First-principles data

When TaCo6Ge5 (Cmmm) is calculated with r2SCAN, the volumetric mass density is 9.889 g/cm³, the ⟨d_NN⟩ is 2.496 angstrom, the a-axis length is 4.088 angstrom, the cell length b is 12.65 angstrom, the c-axis lattice parameter is 5.828 angstrom and the Ge-site bond distance averaged over the first neighbor shell is 2.630 angstrom.

When LiAg4 (Immm) is calculated with SevenNet-l3i5 (machine-learned potential), the incompressibility is 72 GPa.

We ran SevenNet-0 (machine-learned potential) on Sr2Ca2Sb2Se (#139) and found that its incompressibility is 31 GPa.

We ran r2SCAN+D3(BJ) on Bi2SSe2 (#160) and found that its a-axis length is 4.103 angstrom, its c-axis lattice parameter is 28.81 angstrom, its volumetric mass density is 7.212 g/cm³ and its ⟨d_NN⟩ is 2.846 angstrom.

We ran HSE06 on BeCdHg4Zn2Te8 (#8) (at 1 GPa) and found that its computed electronic band gap is 0.84 eV.

We ran GAM on TiRu2Ga (#225) (using the TiCo2Ga cell parameters) and found that its computed electronic band gap is 0.00 eV.

We ran PBEsol on BaSrRhH5 (#44) (-2.4% [100] uniaxial strain) and found that its atomic volume is 14.4 Å3/atom.

When Ti5Pt4Au (P4/mmm) is calculated with EAM (force field), the incompressibility is 146 GPa.

As measured, ErOCl (R-3m) has a formation enthalpy of -1003 kJ/mol, or -3.464 eV/atom (powder, 298 K, oxide melt drop solution calorimetry). We ran PBEsol on PbFCl-type ErOCl and found that its E_f is -2.94 eV/atom.

We ran PET-OMAD-S (machine-learned potential) on MgCd4S3Se2 (#160) and found that its C44 is 12.03 GPa, its ν (Hill average) is 0.377, its polycrystalline longitudinal sound velocity is 3.975 km/s, its transverse wave speed c_T in a polycrystalline solid is 1.769 km/s and its Debye temperature derived from elastic moduli is 201.5 K.

When LaNi2AsN (#63) (+3% shear, axes [001] and [010]) is calculated with PBEsol, the mean density of states in a window of roughly ±0.2 eV centred on E_F is 0.699 states/eV per atom, the ΔE vs. the undeformed cell is 3.025 meV/atom and the shear stress σ_s is 2.264 GPa.

When Na2SnTe3 (#36) is calculated with PET-MAD-S 1.6 (machine-learned potential), the G_VRH is 5.24 GPa, the VRH-averaged elastic modulus E is 14.20 GPa, the ν (Hill average) is 0.355, the polycrystalline longitudinal sound velocity is 2.450 km/s, the transverse wave speed c_T in a polycrystalline solid is 1.162 km/s and the Debye temperature derived from elastic moduli is 114.7 K.